{"formula": "ferroelectric orthorhombic HfO₂", "case": "uniaxial strain ε = -2.25% along [001]", "xc": "HSE06+BSE", "index of refraction at 589 nm (excitons included)": 2.249, "experimental value": "unstrained HfO2 (phase not stated): refractive index 2.08 (at 480 nm)"}
{"formula": "γ-MgH2", "sg": "Pbcn", "case": "+1.6% uniaxial strain along [010], other dimensions held", "xc": "HSE06+BSE", "index of refraction at 589 nm (excitons included)": 2.195, "experimental value": "unstrained MgH2 (alpha, rutile type, P42/mnm): refractive index 1.95 (at 589.3 nm, in the basal plane, optical measurement)"}